{"compound": "C3H5AuClN", "space_group": "P21/m", "method": "HSE06+D3", "lattice parameter along the a axis [Å]": 4.441, "cell length b [Å]": 6.378, "c lattice constant [Å]": 10.06, "ρ_calc [g/cm^3]": 3.359, "average nearest-neighbor distance [Å]": 1.285, "lattice angle β of the conventional cell [°]": 93.78, "expt.": "a = 4.463, b = 6.301, c = 10.063 Å (single crystal, 203 K, single-crystal X-ray diffraction, on the paper's own axes)"}
{"compound": "NiCuGaAl", "space_group": "F-43m", "method": "DFT (r2SCAN)", "lattice parameter along the a axis [Å]": 5.820, "ρ_calc [g/cm^3]": 7.378, "average nearest-neighbor distance [Å]": 2.520}
{"compound": "C5H3BrN2O2", "space_group": "P1", "system": "at 4 GPa", "method": "HSE06+D3", "lattice parameter along the a axis [Å]": 3.544, "cell length b [Å]": 5.699, "c lattice constant [Å]": 6.779, "ρ_calc [g/cm^3]": 2.557, "average nearest-neighbor distance [Å]": 1.234, "first-shell ⟨d⟩ at the Br site [Å]": 1.864}
{"compound": "C10H10Br2O2", "space_group": "Cc", "system": "at a pressure of 2 GPa", "method": "HSE06+D3", "lattice parameter along the a axis [Å]": 5.122, "cell length b [Å]": 17.55, "c lattice constant [Å]": 10.92, "ρ_calc [g/cm^3]": 2.249, "average nearest-neighbor distance [Å]": 1.216, "shortest C nearest-neighbour distance [Å]": 1.083, "expt.": "C10H10Br2O2 (Cc): a = 5.451, b = 18.595, c = 11.426 Å (single crystal, 295 K, single-crystal diffraction, on the paper's own axes)"}
{"compound": "RuAl2", "space_group": "I4/mmm", "method": "DFT (r2SCAN)", "lattice parameter along the a axis [Å]": 3.121, "c lattice constant [Å]": 8.439, "ρ_calc [g/cm^3]": 6.262, "average nearest-neighbor distance [Å]": 2.584, "shortest Al nearest-neighbour distance [Å]": 2.584, "longest center-to-vertex distance in the Al coordination polyhedron [Å]": 3.121, "expt.": "RuAl2 (Fddd): density 6.206 g/cm³ (X-ray)"}
{"compound": "MgHg4S5", "space_group": "P3m1", "system": "P3m1 chemical order, 20% hetero-pairs", "method": "hybrid DFT (HSE06)", "lattice parameter along the a axis [Å]": 4.164, "c lattice constant [Å]": 33.83, "ρ_calc [g/cm^3]": 6.454, "average nearest-neighbor distance [Å]": 2.532}
{"compound": "Mo3S2Se4", "space_group": "Cm", "system": "+1.5% biaxial strain in the (001) plane", "method": "r2SCAN+D3(BJ)", "lattice parameter along the a axis [Å]": 13.08, "cell length b [Å]": 3.309, "c lattice constant [Å]": 9.893, "ρ_calc [g/cm^3]": 6.148, "average nearest-neighbor distance [Å]": 2.455, "shortest Se nearest-neighbour distance [Å]": 2.517}
{"compound": "Ti3NbCo2", "space_group": "P4/mmm", "method": "DFT-PBEsol", "lattice parameter along the a axis [Å]": 2.987, "c lattice constant [Å]": 9.451, "ρ_calc [g/cm^3]": 6.977, "average nearest-neighbor distance [Å]": 2.594}
{"compound": "Ca2Ti2As2OCl2", "space_group": "I4/mmm", "system": "under biaxial strain of +0.75% in the (001) plane", "method": "DFT-PBEsol", "lattice parameter along the a axis [Å]": 4.158, "c lattice constant [Å]": 19.52, "ρ_calc [g/cm^3]": 4.061, "average nearest-neighbor distance [Å]": 2.502, "shortest As nearest-neighbour distance [Å]": 2.715, "longest center-to-vertex distance in the As coordination polyhedron [Å]": 2.715}
{"compound": "MnFeCo3Ni3", "space_group": "Cccm", "system": "under biaxial strain of -2% in the (001) plane", "method": "DFT (r2SCAN)", "lattice parameter along the a axis [Å]": 6.753, "cell length b [Å]": 7.080, "c lattice constant [Å]": 7.377, "ρ_calc [g/cm^3]": 8.732, "average nearest-neighbor distance [Å]": 2.433, "shortest Fe nearest-neighbour distance [Å]": 2.446}
{"compound": "Ag2POF5", "space_group": "Imm2", "method": "hybrid DFT (HSE06)", "remark": "doubtful: two programs disagree under PBEsol", "lattice parameter along the a axis [Å]": 6.101, "c lattice constant [Å]": 6.347}
{"compound": "TaAsP", "space_group": "P2/c", "system": "ε_[010] = +1.6%, uniaxial", "method": "DFT (r2SCAN)", "lattice parameter along the a axis [Å]": 7.640, "cell length b [Å]": 6.833, "c lattice constant [Å]": 9.104, "ρ_calc [g/cm^3]": 9.237, "average nearest-neighbor distance [Å]": 2.519, "shortest P nearest-neighbour distance [Å]": 2.243}
{"compound": "Li2MgBr4", "space_group": "Cmmm", "system": "ε_[010] = +1.6%, uniaxial", "method": "hybrid DFT (HSE06)", "lattice parameter along the a axis [Å]": 7.780, "cell length b [Å]": 11.22, "c lattice constant [Å]": 3.848, "ρ_calc [g/cm^3]": 3.538, "average nearest-neighbor distance [Å]": 2.690, "shortest Br nearest-neighbour distance [Å]": 2.667, "expt.": "Li2MgBr4 (Cmmm): a = 7.779, b = 11.043, c = 3.865 Å (318 K, neutron powder diffraction, on the paper's own axes)"}
{"compound": "Cs3RbSn4Bi4", "space_group": "Cm", "method": "DFT (r2SCAN)", "lattice parameter along the a axis [Å]": 29.42, "cell length b [Å]": 4.616, "c lattice constant [Å]": 7.965, "ρ_calc [g/cm^3]": 5.725, "average nearest-neighbor distance [Å]": 3.291, "lattice angle β of the conventional cell [°]": 105.7}
{"compound": "Al4SiC4", "space_group": "P63mc", "system": "ε_[0001] = -2%, uniaxial", "method": "hybrid DFT (HSE06)", "lattice parameter along the a axis [Å]": 3.276, "c lattice constant [Å]": 21.24, "ρ_calc [g/cm^3]": 3.095, "average nearest-neighbor distance [Å]": 1.917, "shortest Al nearest-neighbour distance [Å]": 1.881, "longest center-to-vertex distance in the Al coordination polyhedron [Å]": 2.136, "expt.": "unstrained Al4SiC4 (hexagonal, P63mc): density 3.03 g/cm³; unstrained Al4SiC4 (8H, P63mc): a = 3.277, c = 21.676 Å (X-ray diffraction)"}
{"compound": "ZrGe", "space_group": "P63/mmc", "method": "DFT (r2SCAN)", "lattice parameter along the a axis [Å]": 3.823, "c lattice constant [Å]": 6.781, "ρ_calc [g/cm^3]": 6.339, "average nearest-neighbor distance [Å]": 2.783}
{"compound": "Ni3Sb2", "space_group": "Ibam", "system": "under biaxial strain of +2% in the (001) plane", "method": "DFT (r2SCAN)", "lattice parameter along the a axis [Å]": 6.249, "cell length b [Å]": 10.61, "c lattice constant [Å]": 4.859, "ρ_calc [g/cm^3]": 8.655, "average nearest-neighbor distance [Å]": 2.504, "shortest Ni nearest-neighbour distance [Å]": 2.429}
{"compound": "RbKP6", "space_group": "I422", "method": "hybrid DFT (HSE06)", "lattice parameter along the a axis [Å]": 7.785, "c lattice constant [Å]": 8.900, "ρ_calc [g/cm^3]": 1.911, "average nearest-neighbor distance [Å]": 2.360}
{"compound": "Ag8CuSn3", "space_group": "P3m1", "system": "at a pressure of 2 GPa", "method": "r2SCAN+D3(BJ)", "remark": "doubtful: the k-mesh, or the interpolation on it, may be too coarse", "lattice parameter along the a axis [Å]": 3.014, "c lattice constant [Å]": 28.09}
{"compound": "Ba2AgAu4Sb3", "space_group": "P-4m2", "system": "ε_[110] = +0.75%, uniaxial", "method": "DFT (r2SCAN)", "lattice parameter along the a axis [Å]": 4.862, "c lattice constant [Å]": 11.02, "ρ_calc [g/cm^3]": 9.792, "average nearest-neighbor distance [Å]": 2.932, "shortest Ag nearest-neighbour distance [Å]": 2.789, "longest center-to-vertex distance in the Ag coordination polyhedron [Å]": 2.789}
{"compound": "Ti6Ga2C", "space_group": "P4/mmm", "method": "DFT (r2SCAN)", "lattice parameter along the a axis [Å]": 4.132, "c lattice constant [Å]": 7.987, "ρ_calc [g/cm^3]": 5.342, "average nearest-neighbor distance [Å]": 2.416}
{"compound": "Cr4Al2SiC", "space_group": "P-6m2", "system": "at 6 GPa", "method": "DFT-PBEsol", "lattice parameter along the a axis [Å]": 2.701, "c lattice constant [Å]": 28.58, "ρ_calc [g/cm^3]": 5.555, "average nearest-neighbor distance [Å]": 2.288, "shortest Cr nearest-neighbour distance [Å]": 1.911, "longest center-to-vertex distance in the Cr coordination polyhedron [Å]": 2.701}
{"compound": "ZnAl2Se4", "space_group": "R-3m", "system": "+1% biaxial strain in the (0001) plane", "method": "HSE06+D3", "lattice parameter along the a axis [Å]": 3.879, "c lattice constant [Å]": 38.57, "ρ_calc [g/cm^3]": 4.314, "average nearest-neighbor distance [Å]": 2.390, "shortest Al nearest-neighbour distance [Å]": 2.293, "longest center-to-vertex distance in the Al coordination polyhedron [Å]": 2.471, "expt.": "unstrained ZnAl2Se4 (chalcopyrite type, I-4): density 4.37 g/cm³"}
{"compound": "TaWMo2Se8", "space_group": "P-6m2", "system": "under biaxial strain of +1.5% in the (0001) plane", "method": "r2SCAN+rVV10", "lattice parameter along the a axis [Å]": 3.397, "c lattice constant [Å]": 25.96, "ρ_calc [g/cm^3]": 7.605, "average nearest-neighbor distance [Å]": 2.559, "shortest Mo nearest-neighbour distance [Å]": 2.550, "longest center-to-vertex distance in the Mo coordination polyhedron [Å]": 2.551}